Calculated properties

[PBE] CoAuZn2 in P4/mmm, (110) surface, 6.6 Å film: work function = 4.75 eV
[r²SCAN] NiCu3(111) in No. 221, 8.2 Å thick film: density of states within about 0.2 eV of the Fermi level = 0.459 states/eV per atom
[PBE+rVV10L] TiSi(010) in No. 65, 6.2 Å thick film: density of states within about 0.2 eV of the Fermi level = 0.737 states/eV per atom
[PBE] AlGaCoFe in No. 99, Zn(Ga) center, sublattice concentration 1/8 (remark: doubtful): net spin moment of the cell = 4.053 μB
[PBEsol] MgHgS2(110) in No. 123, 5.3 Å thick film: work function = 4.94 eV
[LDA] NbTa5N6 in No. 189, C(N) center (next to 1 Nb and 4 Ta), x_C = 16.7%: density of states within about 0.4 eV of the Fermi level = 0.118 states/eV per atom
[PBE+D3(BJ)] PtHfS4 in No. 10, two-dimensional (2D) nanosheet, 3-layer: ionization potential = 5.99 eV
[HSEsol] ZnCdSSe in No. 160, V(Zn) (q = 0) center, 28-site supercell (remark: doubtful: the step to a band edge, which was taken from another method's bands, may not hold here): computed gap between filled and empty levels = 0.128 eV
[HSE06] AlGaN2 in No. 156, V(N) (q = 0) center (site 6 of 6), 48-site supercell (remark: doubtful): net spin moment of the cell = 0.500 μB, largest spin moment on one atom = 0.025 μB
[PBEsol+D3] pyrite-type GeO2: computed smallest direct gap = 0.705 eV [observed: GeO2 (rutile, P42/mnm): band gap = 4.68 eV (10 K, optical absorption)]
[LDA] Al2GaScO6 in No. 146: volume = 9.3 Å³ per atom
[PBE] AlIn2ScN4 in No. 47: bulk modulus = 187 GPa
[PBEsol] PtSnSSe3 in No. 6, two-dimensional (2D) nanosheet, 1-layer: hole mass (harmonic mean over directions) = 0.406 m_e
[PET-OMAD-S (machine-learned potential)] GePbCSn(11-20) in No. 160, 8.1 Å thick film: surface energy = 0.67 J/m²
[PBEsol+D3] MgNa2Cl4(100) in No. 55, 17.2 Å thick film: computed smallest direct gap = 4.103 eV
[TPSS] W2HfGeO8 in No. 71 (remark: doubtful: it includes the strain energy of another functional's geometry): formation energy = -2.13 eV per atom
[PBE+D3(BJ)] In2SeS in No. 164, two-dimensional (2D) nanosheet, 2-layer: mean electron effective mass = 0.17 electron masses
[AM05] NiPdSi in No. 157, V(Si) (q = 0) center (next to 6 Ni and 3 Pd), 27-site supercell: density of states within about 0.4 eV of the Fermi level = 0.466 states/eV per atom
[GFN1-xTB (tight binding)] R8 Ge, Ge(i) (q = 0) center, pure-element reservoirs, 32-atom supercell: formation energy = 2.18 eV
[PBE] Ni7Hf4Ge6 in No. 229: density of states within about 0.4 eV of the Fermi level = 0.745 states/eV per atom
[PBEsol] AlInN2 in No. 166: volume = 10.6 Å³ per atom
[PBEsol] α-AlLiO2(11-20), 8.5 Å thick film: electron affinity = 2.40 eV
[PBEsol] GaAl3Te2SeS, two-dimensional (2D) nanosheet: mean distance to the nearest neighbour = 2.455 Å, height between the outermost atoms = 5.176 Å, lattice constant a = 7.713 Å, lattice constant b = 13.30 Å, mean distance from Ga to its 4 nearest neighbours = 2.564 Å, mean distance from Al to its 4 nearest neighbours = 2.521 Å
[RPBE] SiSn(0001) in No. 187, H-capped slab of thickness 21.1 Å: electron affinity = 3.94 eV